DFT results

With LDA, we obtain for AlO₃Sb (P4mm, #99) (pressure: 1 GPa) a CBM effective mass of 0.32 mₑ. With PBEsol, we obtain for NiSi (Pmmn) (+1.2% biaxial strain in the (100) plane) a volume of 11.3 Å³/atom. Experimentally, unstrained NiSi (Pnma) has a volume of 12.09 Å³/atom (diffraction). Calculations on L10 PtZn with PBE yield a Debye temperature from elastic constants of 284.8 K. Calculations on Cu₃Ni₃Sn₂ (Pmm2, #25) with PBEsol yield an electronic DOS in a window of about ±0.2 eV centered on the Fermi energy of 0.509 states/eV per atom.